Calculated properties

We ran PBEsol on La3RuPb (Pm-3m) (on the lattice of La3RuSn) and found that its Poisson's ratio (Voigt–Reuss–Hill average) is 0.299, its longitudinal sound speed in the polycrystalline material is 3.534 km/s, its transverse sound velocity v_t of the polycrystalline aggregate is 1.891 km/s and its elastic Debye temperature θ_D is 200.4 K.
We ran PBEsol on Cr₆InP (Pm3̄, #200) (fixed Cr₆AlP cell) and found that its Poisson's ratio (Voigt–Reuss–Hill average) is 0.303, its longitudinal sound speed in the polycrystalline material is 7.621 km/s, its transverse sound velocity v_t of the polycrystalline aggregate is 4.053 km/s and its elastic Debye temperature θ_D is 602.7 K.
When cubic BaZrO₃ is calculated with PBEsol+U, the Poisson's ratio (Voigt–Reuss–Hill average) is 0.250, the longitudinal sound speed in the polycrystalline material is 6.837 km/s, the transverse sound velocity v_t of the polycrystalline aggregate is 3.949 km/s and the elastic Debye temperature θ_D is 533.9 K. When it is measured, the Poisson's ratio is 0.237 (polycrystal, 96% dense, 298 K) and the Debye temperature is 544 K (from elastic constants, ultrasonic pulse echo).
When NaIn3 (Pm-3m) is calculated with r²SCAN, the Poisson's ratio (Voigt–Reuss–Hill average) is 0.285, the longitudinal sound speed in the polycrystalline material is 3.089 km/s, the transverse sound velocity v_t of the polycrystalline aggregate is 1.694 km/s and the elastic Debye temperature θ_D is 192.1 K.
When V₇Ni (Im3̄m, #229) is calculated with r²SCAN, the Poisson's ratio (Voigt–Reuss–Hill average) is 0.416, the longitudinal sound speed in the polycrystalline material is 6.058 km/s, the transverse sound velocity v_t of the polycrystalline aggregate is 2.296 km/s and the elastic Debye temperature θ_D is 331.7 K.
When Ge3P4 (P-43m) is calculated with r²SCAN, the Poisson's ratio (Voigt–Reuss–Hill average) is 0.194, the longitudinal sound speed in the polycrystalline material is 5.645 km/s, the transverse sound velocity v_t of the polycrystalline aggregate is 3.478 km/s and the elastic Debye temperature θ_D is 418.4 K.
When Ca₂AlNbO₆ (Fm3̄m, #225) is calculated with HSE06, the Poisson's ratio (Voigt–Reuss–Hill average) is 0.252, the longitudinal sound speed in the polycrystalline material is 8.875 km/s, the transverse sound velocity v_t of the polycrystalline aggregate is 5.108 km/s and the elastic Debye temperature θ_D is 754.4 K.
We ran PBEsol on Sc2GeS4 (Fd-3m) (on the lattice of Sc2GeSe4) and found that its Poisson's ratio (Voigt–Reuss–Hill average) is 0.361, its longitudinal sound speed in the polycrystalline material is 4.373 km/s, its transverse sound velocity v_t of the polycrystalline aggregate is 2.038 km/s and its elastic Debye temperature θ_D is 233.5 K.
When TiWMoCo (Imm2, #44) is calculated with PBEsol, the Poisson's ratio (Voigt–Reuss–Hill average) is 0.344, the longitudinal sound speed in the polycrystalline material is 5.324 km/s, the transverse sound velocity v_t of the polycrystalline aggregate is 2.598 km/s and the elastic Debye temperature θ_D is 358.2 K.
When IrRh₇ (Fm3̄m, #225) is calculated with PBEsol, the Poisson's ratio (Voigt–Reuss–Hill average) is 0.249, the longitudinal sound speed in the polycrystalline material is 6.312 km/s, the transverse sound velocity v_t of the polycrystalline aggregate is 3.649 km/s and the elastic Debye temperature θ_D is 505.6 K.
When SrTe₃ (P4̄2₁m, #113) is calculated with AM05, the Poisson's ratio (Voigt–Reuss–Hill average) is 0.161, the longitudinal sound speed in the polycrystalline material is 3.122 km/s, the transverse sound velocity v_t of the polycrystalline aggregate is 1.984 km/s and the elastic Debye temperature θ_D is 205.9 K.
We ran r²SCAN on CoRuAs (F-43m) (remark: doubtful) and found that its Poisson's ratio (Voigt–Reuss–Hill average) is 0.392 and its longitudinal sound speed in the polycrystalline material is 5.327 km/s.
We ran r²SCAN on Cs₂ThI₆ (Fm3̄m, #225) and found that its Poisson's ratio (Voigt–Reuss–Hill average) is 0.278, its longitudinal sound speed in the polycrystalline material is 1.843 km/s, its transverse sound velocity v_t of the polycrystalline aggregate is 1.021 km/s and its elastic Debye temperature θ_D is 91.86 K.
We ran LDA on YGaF₆ (Fm3̄m, #225) and found that its Poisson's ratio (Voigt–Reuss–Hill average) is 0.329, its longitudinal sound speed in the polycrystalline material is 6.758 km/s, its transverse sound velocity v_t of the polycrystalline aggregate is 3.414 km/s and its elastic Debye temperature θ_D is 451.3 K.
We ran r²SCAN on ZrPdPb (F4̄3m, #216) (fixed TiPdPb cell) and found that its Poisson's ratio (Voigt–Reuss–Hill average) is 0.334, its longitudinal sound speed in the polycrystalline material is 4.844 km/s, its transverse sound velocity v_t of the polycrystalline aggregate is 2.416 km/s and its elastic Debye temperature θ_D is 294.8 K.
When Sr2ZrTaO6 (Fm-3m) (on the lattice of Ba2ZrTaO6) is calculated with HSE06, the Poisson's ratio (Voigt–Reuss–Hill average) is 0.286, the longitudinal sound speed in the polycrystalline material is 6.318 km/s, the transverse sound velocity v_t of the polycrystalline aggregate is 3.459 km/s and the elastic Debye temperature θ_D is 474.7 K.